DFT results

[r²SCAN] Sr-Ru-Ir compound Sr8RuIr3 (space group #221), uniaxial [111] strain of +2%, laterally clamped: strain energy = 1.807 meV/atom, uniaxial stress σ (positive in tension) = 0.911 GPa
[HSE06] delafossite CuLaO2, (0001) in-plane biaxial strain of +2.4% (remark: doubtful): direction-averaged in-plane stress σip (positive for tension) = 4.045 GPa
[revTPSS] Sc-Ag-Ga compound ScAg2Ga2 (space group #139), fixed YAg2Ga2 cell: calculated bandgap energy = 0.00 eV
[vdW-DF3-opt2] Sc3RuAg2 (space group P4/mmm), +2% uniaxial strain along [001], other dimensions held: calculated bandgap energy = 0.00 eV
[mTASK] Sc2InN3 (scandium indium nitride) (space group #139): calculated bandgap energy = 1.44 eV
[WC] AlB2-type CaSi2, at a pressure of 5 GPa: DOS near EF (about ±0.2 eV) = 0.471 states/eV per atom, average vF = 6.650 10⁵ m/s
[B1WC] Ba2CF2N2 (space group #164), fixed Sr2CN2F2 cell: calculated minimum direct band gap = 5.565 eV
[PET-OMAD-S (machine-learned potential)] Cd2Hg2ZnS5 (cadmium mercury zinc sulfide) (space group #160): ΔHf = -0.47 eV/atom
[HSE06] Zr3C (zirconium carbide) (space group #71): average volume per atom = 19.2 Å^3/atom
[HSE06] ZrSi2 (zirconium silicide) (space group #181): average volume per atom = 16.4 Å^3/atom [lab value: ZrSi2 (Cmcm): volume = 16.79 Å³/atom (diffraction)]
[LDA] Fe3Ni3Zn2C2 (iron nickel zinc carbide) (space group #69): DOS near EF (about ±0.4 eV) = 0.839 states/eV per atom, degree of spin polarisation around EF = -30.58 %, maximum local spin moment = 1.412 Bohr magnetons
[r2SCAN+D3(BJ)] BrSe2 (space group #12): ΔHf = -0.13 eV/atom